First-principles data

tetragonal TiO$_{2}$ (titanium dioxide) (P4$_{2}$/mnm, No. 136) (fixed SnO$_{2}$ cell) was studied in LDA, where its lowest ω$_{opt}$(Γ) (< 0 if imaginary) equals -313.1 cm-1. In experiments on InSb (F-43m), the volume is 33.98 Å³/atom (diffraction). Within PET-OMat-S+D3(BJ) (machine-learned potential), wurtzite indium antimonide (P6$_{3}$mc, No. 186) is found to have a V/N of 35 Å³/atom. Within HSE06, a nanosheet of W$_{3}$S$_{5}$Te (strained +1.5% along both in-plane axes) (remark: doubtful) is found to have a conduction band minimum below the vacuum level of 3.4 eV. As measured, Fe (bct, I4/mmm) has a saturation moment per atom of 2.2 μB (40 K, 0.8 nm film on MgO(001), Au capped, polarised neutron reflection). tetragonal Fe (iron) (I4/mmm, No. 139) (shear strain of +3.38% between the [110] and [001] directions) was studied in WC, where its magnetic moment per atom equals 0.0 μB per atom.